AM05 run on Nb2NiO6 (space group Pbcn) finished: calculated smallest valence-to-conduction band separation at the same k-point = 1.04 eV [expt.: band gap = 2.2 eV (columbite-type orthorhombic)]
SCAN run on orthorhombic perovskite MnNaF3 finished: calculated smallest valence-to-conduction band separation at the same k-point = 3.17 eV
HSEsol run on half-Heusler SnPtHf finished: calculated smallest valence-to-conduction band separation at the same k-point = 2.47 eV
LAK run on 1T-ZrS2 (space group P-3m1), based on the r²SCAN-rVV10 crystal structure finished: calculated smallest valence-to-conduction band separation at the same k-point = 1.98 eV
PBE0 run on InNaSe2 (space group R-3m) finished: calculated smallest valence-to-conduction band separation at the same k-point = 2.78 eV
optB88-vdW run on CsCl-type CsI finished: calculated smallest valence-to-conduction band separation at the same k-point = 3.97 eV [expt.: band gap = 6.3 eV (B2 (CsCl-type))]
HISS run on CeTl2P2S7 (space group P2_1/c), based on the r²SCAN-rVV10 crystal structure finished: calculated smallest valence-to-conduction band separation at the same k-point = 3.56 eV
revPBE run on K3B6O10Br (space group R3m) finished: calculated smallest valence-to-conduction band separation at the same k-point = 5.37 eV
GGA-PBE run on LaOBr (space group P4/nmm) (remark: it relaxed far from the starting structure) finished: calculated smallest valence-to-conduction band separation at the same k-point = 3.93 eV [expt.: optical gap = 5.35 eV (powder, diffuse reflectance edge)]
B3LYP run on Ca5B3O9F (space group Cm) finished: calculated smallest valence-to-conduction band separation at the same k-point = 6.22 eV
OFR2 run on CdBi2S4 (space group C2/m) finished: calculated smallest valence-to-conduction band separation at the same k-point = 1.57 eV
HSE06 hybrid DFT run on rhombohedral BiI3, based on the r²SCAN-rVV10 crystal structure finished: calculated smallest valence-to-conduction band separation at the same k-point = 3.09 eV [expt.: smallest direct gap = 1.96 eV (single crystal, spectroscopic ellipsometry)]
G0W0@r2SCAN run on rhombohedral TaAgO3 (space group R3c), geometry: r2SCAN finished: calculated smallest valence-to-conduction band separation at the same k-point = 3.81 eV
r2SCAN, corrected for spin-orbit coupling run on CsSnI3 (space group Pnma) (remark: it relaxed far from the starting structure) finished: calculated smallest valence-to-conduction band separation at the same k-point = 0.54 eV
rVV10 run on In2Li2SiS6 (space group Cc) finished: calculated smallest valence-to-conduction band separation at the same k-point = 1.85 eV [expt.: optical gap = 3.61 eV (at an unstated temperature)]
HSE06 hybrid DFT run on dioptase (CuSiO3·H2O) finished: calculated smallest valence-to-conduction band separation at the same k-point = 4.33 eV [expt.: band gap = 3.8 eV (rhombohedral dioptase, hexahydrate, powder, 300 K, UV-VIS reflectance)]